{"compound": "monoclinic Cl12CsHg2Np3", "space_group": "C2/m", "method": "r2SCAN+U", "formation energy [eV per atom]": -1.87}
{"compound": "Rh3IrGa4", "space_group": "P4/mmm", "method": "DFT (r2SCAN)", "formation energy [eV per atom]": -0.66}
{"compound": "hexagonal AlB8NbSc2", "space_group": "P6/mmm", "method": "DFT (r2SCAN)", "formation energy [eV per atom]": -0.71}
{"compound": "monoclinic Ag2RbTe6Y3", "space_group": "C2/m", "method": "r2SCAN+rVV10", "formation energy [eV per atom]": -1.20}
{"compound": "orthorhombic BFe2Mo", "space_group": "Cmcm", "method": "DFT (r2SCAN)", "formation energy [eV per atom]": -0.19}
{"compound": "Tb3Os4Ge13", "space_group": "Pm-3n", "method": "DFT (r2SCAN)", "formation energy [eV per atom]": -0.34}
{"compound": "monoclinic Ba3Mn2O9Ta", "space_group": "C2/m", "method": "r2SCAN+U", "formation energy [eV per atom]": -2.86}
{"compound": "tetragonal AuGa2Sc5", "space_group": "I4/mcm", "method": "DFT (r2SCAN)", "formation energy [eV per atom]": -0.62}
{"compound": "ScMgB4", "space_group": "Immm", "method": "DFT (r2SCAN)", "formation energy [eV per atom]": -0.54}
{"compound": "monoclinic Ge2KO6Tl", "space_group": "C2/c", "method": "DFT (r2SCAN)", "formation energy [eV per atom]": -1.62}
{"compound": "C15H15MnN4O5", "space_group": "P-1", "method": "r2SCAN+rVV10", "formation energy [eV per atom]": -0.29}
{"compound": "monoclinic Ag6CuF8", "space_group": "C2/m", "method": "DFT (r2SCAN)", "formation energy [eV per atom]": -1.25}
{"compound": "monoclinic C4H12Cl2FeO4", "space_group": "P21/c", "method": "r2SCAN+rVV10", "formation energy [eV per atom]": -0.65}
{"compound": "cubic AuPdTa6", "space_group": "Pm-3", "method": "DFT (r2SCAN)", "formation energy [eV per atom]": -0.11}
{"compound": "monoclinic AuBiCa4", "space_group": "P21/m", "method": "DFT (r2SCAN)", "formation energy [eV per atom]": -0.70}
{"compound": "orthorhombic Ba2Ni2Zn", "space_group": "Immm", "method": "DFT (r2SCAN)", "formation energy [eV per atom]": -0.01}
{"compound": "monoclinic I4In2KTl", "space_group": "P2/m", "method": "r2SCAN+rVV10", "formation energy [eV per atom]": -0.82}
{"compound": "tetragonal RuSc2Zn2", "space_group": "I4/mmm", "method": "DFT (r2SCAN)", "formation energy [eV per atom]": -0.46}
{"compound": "C10H7NS", "space_group": "P-1", "method": "r2SCAN+rVV10", "formation energy [eV per atom]": 0.05}
{"compound": "rhombohedral Ba2Cu2Ga", "space_group": "R-3m", "method": "r2SCAN+rVV10", "formation energy [eV per atom]": -0.18}
{"compound": "monoclinic Cr3Pd7", "space_group": "C2/m", "method": "DFT (r2SCAN)", "formation energy [eV per atom]": -0.16}
{"compound": "monoclinic BiCl4Na", "space_group": "C2/c", "method": "r2SCAN+rVV10", "formation energy [eV per atom]": -1.51}
{"compound": "triclinic C7H12Cl3NO4S", "space_group": "P-1", "method": "r2SCAN+rVV10", "formation energy [eV per atom]": -0.47}
{"compound": "orthorhombic B2Ru2Zn", "space_group": "Cmmm", "method": "DFT (r2SCAN)", "formation energy [eV per atom]": -0.22}
{"compound": "Cs3Pm3PuS8", "space_group": "R-3m", "method": "r2SCAN+rVV10", "formation energy [eV per atom]": -2.07}
{"compound": "orthorhombic LiPuRbTe3", "space_group": "Cmcm", "method": "r2SCAN+rVV10", "formation energy [eV per atom]": -1.22}
{"compound": "monoclinic GaRuZn2", "space_group": "P21/m", "method": "DFT (r2SCAN)", "formation energy [eV per atom]": -0.22}
{"compound": "cubic Mg2Zn11", "space_group": "Pm-3", "method": "DFT (r2SCAN)", "formation energy [eV per atom]": -0.08, "experiment": "formation enthalpy = -116.5 kJ/mol, or -0.09286 eV/atom (298 K, acid solution calorimetry)"}
{"compound": "monoclinic As4Sn2Sr3", "space_group": "C2/c", "method": "r2SCAN+rVV10", "formation energy [eV per atom]": -0.88}
{"compound": "monoclinic GdLiSe3Sr", "space_group": "C2/m", "method": "r2SCAN+rVV10", "formation energy [eV per atom]": -2.07}
{"compound": "cubic FeNb6Sn", "space_group": "Pm-3", "method": "DFT (r2SCAN)", "formation energy [eV per atom]": -0.07}
{"compound": "triclinic C4H4N6O7", "space_group": "P-1", "method": "r2SCAN+rVV10", "formation energy [eV per atom]": -0.11}